formula & space group & case & method & remark & result & experiment \\
\hline
Al₂B₄NAs₅ & Cm & - & r²SCAN & - & atomic volume 15.1 Å^3/atom & - \\
ordered Hf₀.₅Ti₀.₅Si₂ & F222 & -2.4% isotropic strain within the (001) plane & MACE-MPA-0 (machine-learned potential) & - & energy difference ΔE with respect to the unstrained lattice 18.74 meV/atom; half-trace of the in-plane stress tensor (compression negative) -8.468 GPa & - \\
Zr₃W₂ & I4/mmm & uniaxial strain ∥ [001]: +1.6% & GGA-PBEsol & - & DOS within ~0.2 eV of EF 1.494 states/eV per atom; energy difference ΔE with respect to the unstrained lattice 1.318 meV/atom; uniaxial stress (tension positive) 1.578 GPa & - \\
C4H10NO5Re & Pca21 & at 1 GPa & HSE06+D3 & - & atomic volume 8.9 Å^3/atom & C4H10NO5Re (Pca21) at ambient pressure: volume 9.40 Å³/atom (100 K, diffraction) \\
Bi₂Te₃O₁₀ & C2/c & -1.5% isotropic strain within the (001) plane & r²SCAN & - & a-axis lattice constant 16.02 Å; cell length b 7.710 Å; unit-cell parameter c 8.257 Å; mass density 6.685 g/cm^3; avg. NN distance rNN 1.908 Å; distance from bismuth to the closest atom in its first coordination shell 2.209 Å & - \\
Li₂Si₃O₇ & Pbcm & - & r²SCAN & - & atomic volume 11.9 Å^3/atom & volume 11.95 Å³/atom (298 K, diffraction) \\
CsLiZrF6 & P312 & -1.5% biaxial strain in the (0001) plane & HSE & - & (0001) out-of-plane strain 1.163 % & - \\
Mn₃Ga & P6₃/mmc & pressurized to 2 GPa & GGA-PBEsol & not the ground state & a-axis lattice constant 5.047 Å; unit-cell parameter c 4.078 Å; mass density 8.657 g/cm^3; avg. NN distance rNN 2.443 Å; distance from manganese to the closest atom in its first coordination shell 2.416 Å; maximum first-shell bond length around manganese 2.631 Å & Mn3Ga (D0_19, P63/mmc): a = 5.31, c = 4.358 Å (sputtered film on Ru (0001)); Mn3Ga (tetragonal, I4/mmm) at ambient pressure: density 7184 kg/m³ (300 K, from X-ray cell) \\